Within DFT-PBEsol, As3 In4 Sb1 [P-43m] ((001) biaxial strain, ε = +3%) is found to have an elastic strain energy of 9.663 meV/atom and an average in-plane normal stress (+ tensile, − compressive) of 1.870 GPa.

Within DFT-r2SCAN, β-manganese pyrovanadate [C2/m] (under uniaxial strain of +3% in the [100] direction) is found to have a cell volume per atom of 13 Å³ per atom. When unstrained Mn2V2O7 (C2/m) is measured, the volume is 12.85 Å³/atom (diffraction).

Within DFT-PBEsol, Ge1 O2 Pt1 [R-3m] is found to have a density ρ of 10.21 g/cc, an average nearest-neighbor distance of 2.033 Å, a unit-cell edge length a of 3.006 Å, a lattice parameter c of 18.69 Å and an average Ge-site bond length (6 nearest neighbors) of 2.048 Å.

Within TPSS, LaYO3 [P3m1] (remark: doubtful) is found to have a hole eff. mass (directional harmonic avg.) of 1.162 m_e.

Within DFT-PBEsol, a sheet of Cd2SeTe is found to have an average nearest-neighbor distance of 2.791 Å, a thickness between the outermost atoms of 3.725 Å, a unit-cell edge length a of 3.952 Å, a lattice constant b of 7.948 Å and an average Cd-site bond length (5 nearest neighbors) of 2.862 Å.

Fe3 La1 Si2 [P6/mmm] was studied in DFT-PBE (remark: not the ground state), where its density ρ equals 6.716 g/cc, its average nearest-neighbor distance equals 2.501 Å and its unit-cell edge length a equals 5.328 Å.

Ga2 Ge1 Te4 [R3m] was studied in rVV10, where its heat of formation equals -0.2 eV/atom.

Be1 Na1 Sb1 [P63/mmc] ((0001) biaxial strain, ε = -2.4%) was studied in DFT-PBEsol, where its (0001) out-of-plane strain equals 1.160 %.

Within DFT-PBEsol, Hf1 O4 Sn1 [I41/a] is found to have a density ρ of 8.939 g/cc, an average nearest-neighbor distance of 2.011 Å and a unit-cell edge length a of 5.059 Å.

Within EAM (force field), Co5 Ni1 Ti4 [P4/mmm] (under uniaxial strain of +0.8% in the [100] direction) is found to have an elastic strain energy of 0.077 meV/atom and a σ_uniaxial (tensile > 0) of 0.229 GPa.

Al2 Br1 P1 [R-3m] (at a pressure of 2 GPa) was studied in DFT-PBE, where its cell volume per atom equals 20 Å³ per atom.

Within GLLB-SC, tetragonal barium titanium oxide [P4mm] ((100) biaxial strain, ε = -1.5%) is found to have a calculated electronic band gap of 3.9 eV. Measurements on unstrained BaTiO3 (tetragonal, P4mm) find a band gap of 3.2 eV (approximate).

PtCu3 [Pm-3m] was studied in DFT-r2SCAN, where its cell volume per atom equals 13 Å³ per atom.

WZ indium(III) phosphide was studied in CHGNet 0.3.0 (machine-learned potential), where its cell volume per atom equals 26 Å³ per atom. As measured, InP (F-43m) has a volume of 25.41 Å³/atom (diffraction).

Within DFT-PBE, Cd1 Gd1 Hg1 Pt1 [F-43m] is found to have a DOS within ~0.2 eV of EF of 0.601 states/eV per atom, a mean Fermi velocity ⟨vF⟩ of 6.602 10⁵ m/s, a spin polarisation of the electronic states near the Fermi level of -1.47 % and a max. atomic spin moment ms of 6.802 μ_B.

Within DFT-PBE, LaY2ScO6 [R3] (+1% uniaxial strain along [11-20]) is found to have a lattice parameter c of 14.76 Å, a density ρ of 5.237 g/cc, an average nearest-neighbor distance of 2.192 Å, a shortest O–X distance (X in the first shell) of 2.111 Å, a largest O–ligand distance in the first coordination shell of 2.628 Å and a mean ε_trans of -0.346 %.

Bi1 Ga1 O3 [C2/m] was studied in SevenNet-l3i5 (machine-learned potential), where its bulk modulus equals 105 GPa.

2H-WSSe was studied in PBE+D3(BJ) (remark: without LO-TO splitting), where its highest Γ-point phonon frequency equals 416 cm⁻¹. When WSSe (Janus 2H-type monolayer, P3m1) is measured, the highest zone-centre phonon is 420 cm⁻¹ (monolayer, 298 K, Raman).

Ga1 Ge2 Sb1 Te5 [P3m1] ((0001) biaxial strain, ε = +1.6%) was studied in MS2 (remark: doubtful), where its DOS within ~0.2 eV of EF equals 0.232 states/eV per atom.

Within mBJ, Al2 As1 P1 [R3m] is found to have a hole eff. mass (directional harmonic avg.) of 0.345 m_e.

B1 indium(III) nitride was studied in MS2, where its cell volume per atom equals 13 Å³ per atom. In the lab, InN (P63mc) shows a volume of 15.39 Å³/atom (diffraction).

Within MACE-MPA-0 (machine-learned potential), C4 Hf1 Nb2 Ti1 [C2/m] ((001) biaxial strain, ε = -1.2%) is found to have an elastic strain energy of 6.603 meV/atom and an average in-plane normal stress (+ tensile, − compressive) of -7.874 GPa.

Ir1 Pt1 Si4 Ti2 [Pm] ((100) biaxial strain, ε = -1.5%) was studied in SCAN, where its cell volume per atom equals 14 Å³ per atom.

Mn3FeP8 [P2/m] was studied in DFT-PBE, where its magnetic moment equals 0.2 μ_B/atom.